| formula | symmetry | case | experiment | functional | remark | result |
|---|---|---|---|---|---|---|
| VMn2Co3Ge3 | Pnma, #62 | - | - | DFT-r2SCAN | the magnetic order is undecided | net spin moment 1.14 μ_B/atom |
| NaCl-type ZrAs | - | spin-orbit: if heavy | - | r2SCAN with the coupling to phonons | - | r2SCAN electronic specific heat coefficient γ, including any spin-orbit correction 4.57 mJ/(mol K²) |
| HfTaAl6 | P4/mmm, #123 | - | - | DFT-r2SCAN | - | shear modulus 107 GPa; elastic modulus (E) 251 GPa |
| PbSnSe2 | R3m, #160 | - | - | DFT-HSE06 | - | computed bandgap 0.47 eV |
| Ag2PdO3 | R32, #155 | temperature: 900, bands: hse06, doping: 19 | - | Boltzmann transport with scattering in proportion to the density of states (r2SCAN's bands fitted to HSE06's, with spin-orbit coupling) | - | thermopower at n = 10¹⁹ cm⁻³ and T = 900 K with a scattering rate proportional to the density of states -544 μV K⁻¹; Seebeck coefficient at 900 K and a hole concentration of 10¹⁹ cm⁻³ (scattering rate proportional to the DOS) 640 μV K⁻¹ |
| Lu2Sn2O7 | Fd-3m, #227 | - | - | a calculation of effective masses (r2SCAN on HSE06's structure, without spin-orbit coupling) | - | electron density-of-states effective mass 0.33 m_e; valence-band DOS effective mass 4.60 m_e; average hole effective mass 1.89 m_e; smallest splitting between the lowest and next conduction bands near the conduction band minimum 1.93 eV; effective electron mass m_n* in the direction of lowest mass 0.34 m_e; electron effective mass in the heaviest direction 0.34 m_e |
| CuScS2 | P3m1 | temperature: 300 | - | Boltzmann equation in PET-MAD, on a structure that the potential relaxed and DFT didn't | - | fractional contribution of the wave-like channel to κ_ph at T = 300 K from the BTE using a machine-learning potential (MLP) 3.23 %; 4ph share of the total scattering rate of heat-carrying phonons at 300 K (phonon BTE with an ML potential) 11.0 %; phonon mean free path at which the normalized cumulative κ_L reaches 0.5 (BTE with an MLFF, T = 300 K) 46.7 nm; aa component of the lattice thermal conductivity tensor at 300 K (phonon Boltzmann equation, ML interatomic potential) 4.77 W/mK; b-axis lattice thermal conductivity at 300 K (machine-learned interatomic potential, phonon BTE) 4.77 W/mK; κ_L along c at 300 K (MLIP-BTE) 3.71 W/mK |
| OsS2 (210) surface | Pnnm, #58 | - | - | DFT-r2SCAN | may be polar | surface formation energy 1.62 J/m^2 |
| InNbBr6 (2-1-13) surface | P312, #149 | - | - | r2SCAN+rVV10 | - | surface formation energy 0.16 J/m^2 |
| Ru2Ge | Pnma, #62 | - | - | DFT-r2SCAN | - | volume per atom 13.8 Å³ per atom |
| HfZrPt2Ge2 (102) surface | P-4m2, #115 | - | - | DFT-r2SCAN | may be polar | surface formation energy 2.06 J/m^2 |
| Rb3TlNd4Te8 | R-3m, #166 | temperature: 300 | - | r2SCAN+rVV10 | - | phonon thermal conductivity along the c axis at 300 K from r2SCAN Boltzmann transport calculations 0.90 W/mK |
| ThPa3C4 | Cmmm | - | - | DFT-PBEsol | - | computed bandgap 0.00 eV |
| LuCuTe2 | P3m1 | temperature: 900, bands: hse06, carriers: electrons, doping: 19 | - | r2SCAN's bands fitted to HSE06's (with spin-orbit coupling) | - | HSE06+SOC band gap of the bands used 1.01 eV |
| ErCuO2 | P63/mmc, #194 | - | - | r2SCAN+U | - | volume per atom 14.8 Å³ per atom |
| zinc-blende BeSe | F-43m | - | - | DFT-HSE06 | - | net spin moment 0.00 μ_B/atom |
| As2TeO8 | P21/c, #14 | temperature: 300 | - | DFT-HSE06 | - | lattice thermal conductivity along the most conductive direction at 300 K from the Boltzmann transport equation with HSE06 22.98 W/mK; κ_L,avg (300 K, isotopically pure, BTE, HSE06) 15.60 W/mK; four-phonon scattering fraction for heat-carrying phonons at 300 K (BTE, HSE06) 5.8 %; HSE06 BTE mean free path Λ_50 at 50% thermal conductivity accumulation at 300 K 46.3 nm; phonon thermal conductivity along a at 300 K from the BTE with HSE06 force constants 22.18 W/mK; b-axis lattice thermal conductivity at 300 K (HSE06, phonon BTE) 10.39 W/mK |
| Fe5CoNi4 | P4/m, #83 | - | - | DFT-PBEsol | - | e-ph-limited resistivity at 300 K, minimised over current direction 4.29 μΩ-cm; average current spin polarisation with electron–phonon scattering alone 82 %; magnitude of the mean phonon-limited current spin polarization 82 %; largest phonon-limited transport spin polarisation along any direction 85 % |
| half-Heusler TiNiSi | - | - | TiNiSi (Pnma): volume = 13.19 Å³/atom (diffraction) | DFT-r2SCAN | - | volume per atom 14.2 Å³ per atom |
| In3SeS3 | R-3m, #166 | - | - | r2SCAN+rVV10 | - | visible light transmittance of a film 200 nm thick 2 %; −ε′/ε″ (555 nm) 0.00; R at 555 nm 29 %; absolute reflectance anisotropy between polarizations at 555 nm 2 points |
| ThTc2H6 | Pnma, #62 | - | - | DFT-HSE06 | - | net spin moment 0.00 μ_B/atom |
| 2H-SnS2 | P-3m1 | - | bulk modulus = 27.9 GPa | DFT-r2SCAN | - | bulk modulus B_0 25 GPa |
| AgHgCd | I4mm, #107 | - | - | r2SCAN+rVV10 | - | ρ 11.84 g/cm3; ΔE vs. competing phases 43 meV atom⁻¹; atomisation energy per atom 1.76 eV/atom; electronic density of states at the Fermi level N(E_F) 0.25 per eV per atom |
| Sc3TiN4 | Cmmm, #65 | - | - | r2SCAN, from the Fermi surface | - | average plasma frequency ω_p 4.76 eV |
| Ru2ZnAs2 (001) surface | P-4c2, #116 | - | - | DFT-r2SCAN | - | work function φ 4.57 eV |
| HgZnSe2 | I-42d | - | - | DFT-HSE06 | - | computed min. direct gap 0.96 eV |
| ScGaTi2TaSbO12 | Cm, #8 | - | - | DFT-HSE06 | - | computed min. direct gap 3.94 eV |
| Hg2In3 | I-43d, #220 | - | - | DFT-r2SCAN | - | net spin moment 0.00 μ_B/atom |
| CdZn5Se3S3 | Pmm2 | - | - | DFT-HSE06 | - | computed bandgap 2.42 eV |
| La2MgS3 | P-3m1 | - | - | r2SCAN+rVV10, for the best-conducting or the mean polarisation | - | lowest plasmon energy for the most conductive or the average polarisation 2.12 eV |
| ordered InAs0.5P0.5 | P-4m2, #115 | temperature: 300, mass of: P, mass: 1.0 | - | Boltzmann equation in r2SCAN+rVV10, with P's mass set to 1 | - | off-diagonal share of the phonon thermal conductivity at 300 K from r2SCAN Boltzmann transport with one atomic species assigned a different mass 0.00 %; 4-phonon to total scattering rate ratio τ_4ph⁻¹/τ_tot⁻¹ for heat-carrying modes with one element's mass rescaled (phonon BTE, r2SCAN, 300 K) 24.0 %; phonon mean free path at 50% cumulative lattice thermal conductivity at 300 K (BTE, r2SCAN, one element's mass changed) 1071.1 nm; κ_L along a at 300 K (BTE, r2SCAN, one element's mass modified) 37.67 W/mK; r2SCAN lattice thermal conductivity κ_lat in the b direction at 300 K from the Boltzmann transport equation with one element's mass altered 37.67 W/mK; r²SCAN Boltzmann transport lattice thermal conductivity κ_lat along c at 300 K with an artificial mass for one element 35.01 W/mK |
| MgGa2GeSb4 | I-42m, #121 | - | - | r2SCAN+rVV10 | - | bulk modulus B_0 51 GPa |